Calculated properties

- Pb2AcFeO6 in R3: hybrid DFT (HSE06) calculated energy band gap 2.2 eV
- WNb<sub>2</sub>Se<sub>6</sub> in C2/m, monoclinic: r2SCAN+rVV10 position of the reflectivity dip 420 nm, R<sub>min</sub> at the reflectivity dip 30 %
- PdNpCl6 in C2/m: r2SCAN+rVV10 energy offset ΔE to the next same-spin valence band 0.06 eV
- Al<sub>4</sub>Mg<sub>8</sub>Ba in I4/mmm, tetragonal: DFT (r2SCAN) Al–Al nearest-neighbor distance 2.87 Å, shortest Mg–Al bond length 2.91 Å, Mg–Mg nearest-neighbor distance 2.96 Å, shortest Ba–Mg bond length 3.56 Å
- C<sub>16</sub>H<sub>10</sub>BrNO<sub>3</sub> in P-1, triclinic: r2SCAN+rVV10 2p orbital population per C atom (occupied states) 2.6, C 2p-band center vs. VBM (occupied states) -5.18 eV, 1s orbital population per H atom (occupied states) 0.7, H 1s-band center vs. VBM (occupied states) -6.24 eV, 2p orbital population per O atom (occupied states) 4.4, O 2p-band center vs. VBM (occupied states) -4.04 eV
- PaCa<sub>2</sub>H<sub>8</sub> in Immm, orthorhombic: DFT (r2SCAN) plasma frequency 0.79 eV, Fermi velocity v<sub>F</sub> (rms) 1.18 ×10⁵ m/s, ρ<sub>0λ</sub> product 138 ×10⁻¹⁶ Ω m², ω<sub>p</sub>,min 0.24 eV, largest principal plasma frequency 1.06 eV, best-axis ρλ 66.1 ×10⁻¹⁶ Ω m²
- Y<sub>2</sub>SrSi<sub>2</sub>S<sub>8</sub> in Cc, monoclinic: DFT (r2SCAN) atomic volume 23 A^3/atom
- AmFe<sub>2</sub>Sr<sub>3</sub>O<sub>8</sub> in P1, triclinic: r2SCAN+U atomic volume 14 A^3/atom
- In<sub>2</sub>MgBa<sub>4</sub> in R-3m, rhombohedral: DFT (r2SCAN) mean atoms-in-molecules (AIM) basin volume for Ba 36.9 Å^3, mean atoms-in-molecules (AIM) basin volume for Mg 36.4 Å^3, mean atoms-in-molecules (AIM) basin volume for In 62.9 Å^3
- Sn<sub>3</sub>Au<sub>2</sub>Sr<sub>3</sub> in Cmcm, orthorhombic: DFT (r2SCAN) unscreened free-carrier plasma energy ħω_p 3.02 eV, smallest principal value of unscreened ħω_p 2.49 eV, lowest plasmon frequency 11.69 eV, opaque-surface solar absorptance α<sub>sol</sub> 51 %, fraction of daylight transmitted by a 10-nm-thick film 25 %, spectral width of the indefinite-permittivity range 0.00 eV
- ThInCsCl<sub>6</sub> in P-31c, trigonal: r2SCAN+rVV10 5p orbital population per Cs atom (occupied states) 6.0, Cs 5p-band center vs. VBM (occupied states) -6.94 eV, 5s orbital population per In atom (occupied states) 2.0, In 5s-band center vs. VBM (occupied states) -1.49 eV, 5p orbital population per In atom (occupied states) 0.7, 6d orbital population per Th atom (occupied states) 2.0
- HIO<sub>3</sub> in P2<sub>1</sub>2<sub>1</sub>2<sub>1</sub>, orthorhombic: r2SCAN+rVV10 hole mass along the b-axis 2.1 m_e, hole eff. mass (a direction) 3.2 m_e, effective mass of holes in the c direction 5.9 m_e
- OsUCd<sub>2</sub>O<sub>8</sub> in Cmmm, orthorhombic: DFT (r2SCAN) electron effective mass 2.80 m_e
- Sc2AgC in R-3m: DFT (r2SCAN) bulk modulus B 88 GPa
- Fr2SiTe3 in C2/m: r2SCAN+rVV10 principal component of the electric field gradient at the silicon site -2.63 ×10²¹ V/m², EFG asymmetry parameter η at the Si site 0.78
- NpSe2BrCl in P-1: r2SCAN+rVV10 E<sub>form</sub> -1.5 eV/atom
- Ba6AsTe2Br3 in C2/m: r2SCAN+rVV10 plasma frequency 2.99 eV, Fermi velocity v<sub>F</sub> (rms) 6.13 ×10⁵ m/s, ρ<sub>0λ</sub> product 34.5 ×10⁻¹⁶ Ω m², ω<sub>p</sub>,min 2.81 eV, largest principal plasma frequency 3.11 eV, best-axis ρλ 32.6 ×10⁻¹⁶ Ω m²
- Na<sub>2</sub>Ca<sub>2</sub>C<sub>3</sub>O<sub>9</sub> in Amm2, orthorhombic: DFT (r2SCAN) bulk modulus B 68 GPa; vs measured: bulk modulus = 56.6 GPa (single crystal, single-crystal X-ray diffraction to 14 GPa)
- VBiSr<sub>2</sub>O<sub>6</sub> in Cmc2<sub>1</sub>, orthorhombic: DFT (r2SCAN) principal component of the electric field gradient at the strontium site -5.28 ×10²¹ V/m², EFG asymmetry parameter η at the Sr site 0.88, magnitude of the Sr quadrupole coupling constant 38.9 MHz, highest ν<sub>NQR</sub>(Sr) 6.06 MHz, principal component of the electric field gradient at the bismuth site -31.3 ×10²¹ V/m², EFG asymmetry parameter η at the Bi site 0.38
- ScSrAsH<sub>2</sub> in Cmcm, orthorhombic: DFT (r2SCAN) magnitude of the Sc quadrupole coupling constant 2.43 MHz, highest ν<sub>NQR</sub>(Sc) 0.521 MHz, principal component of the electric field gradient at the arsenic site 4.01 ×10²¹ V/m², EFG asymmetry parameter η at the As site 0.14, magnitude of the As quadrupole coupling constant 30.1 MHz, highest ν<sub>NQR</sub>(As) 15.1 MHz
- AuSr<sub>2</sub>Ba<sub>2</sub> in P4/mmm, tetragonal: DFT (r2SCAN) N(E<sub>F</sub>) 0.84 per eV per atom
- Co2Ga5 in P63/mmc: DFT (r2SCAN) ε<sub>2</sub>^inter(3 eV) 17, ε<sub>2</sub>^inter(5 eV) 16
- BaAu<sub>2</sub>S<sub>4</sub>O<sub>16</sub> in C2/m, monoclinic: DFT (r2SCAN) 2p orbital population per O atom (occupied states) 4.8, O 2p-band center vs. VBM (occupied states) -3.08 eV
- Rh<sub>2</sub>MgCaGe<sub>2</sub> in P-3m1, trigonal: DFT (r2SCAN) (remark: metallic, and in good metals electrons carry most of the heat) κ<sub>e</sub> (Wiedemann–Franz, 300 K) 36 W m⁻¹ K⁻¹, K/G 1.85, longitudinal sound velocity 4.80 km/s, transverse sound velocity 2.69 km/s, average sound speed v<sub>avg</sub> 3.00 km/s, Debye characteristic temperature 339 K, κ<sub>ph</sub>,min 0.82 W m⁻¹ K⁻¹